## Co₂PtNiSi₄ (Amm2, orthorhombic)
r2SCAN+rVV10 results
calculated band gap: 0.00 eV

## Sr₂MgPb₃ (Cm, monoclinic)
r2SCAN meta-GGA results
E_f: -0.52 eV per atom

## CsErCdTe₃ (Cmcm, orthorhombic), +1.5% uniaxial strain along [001]
DFT (PBEsol) results
volume per atom: 36.3 Å^3/atom
expt.: unstrained CsErCdTe3 (Cmcm): volume 36.59 Å³/atom (293 K, diffraction)

## Sc₂AuSi₃ (P6̄m2, hexagonal)
PET-MAD-S 1.6 (machine-learned potential) results
remark: doubtful: it relaxed to a cell whose proportions differ from the given one's by over 8%
lowest ω_opt(Γ) (< 0 if imaginary): 79.62 cm^-1

## Co₇Al (Fm3̄m, cubic)
DFT (PBEsol) results
volume per atom: 10.6 Å^3/atom

## TiCu₂Al (Fm3̄m, cubic), -2.4% biaxial strain in the (111) plane
DFT (PBEsol) results
volume per atom: 12.8 Å^3/atom
expt.: unstrained TiCu2Al (Fm-3m): volume 13.66 Å³/atom (diffraction)

## Sr₂MgBi₂ (Cmc2₁, orthorhombic)
r2SCAN meta-GGA results
volume per atom: 35.9 Å^3/atom

## ordered InP₀.₄As₀.₄Sb₀.₂ (R3m, rhombohedral)
r2SCAN meta-GGA results
volumetric mass density: 5.265 g/cm^3
average nearest-neighbor distance: 2.614 Å
a: 4.322 Å
cell length c: 53.10 Å
In-site bond length averaged over the 4 nearest neighbours: 2.651 Å

## HfFePd₆ (P4/mmm, tetragonal), -0.8% biaxial strain in the (001) plane
DFT-LDA results
calculated band gap: 0.00 eV

## VNiSb (Pnma, orthorhombic), on the lattice of VNiAs
HISS results
electronic density of states near the Fermi level (within about 0.4 eV): 0.327 states/eV per atom

## Mg₃Sb₂O₈ (Cmce, orthorhombic)
r2SCAN meta-GGA results
remark: doubtful
hole eff. mass (directional harmonic avg.): 2.397 m₀

## Pb₄Nb₂O₉ (P6₃/m, hexagonal)
DFT (PBEsol) results
volume per atom: 15.9 Å^3/atom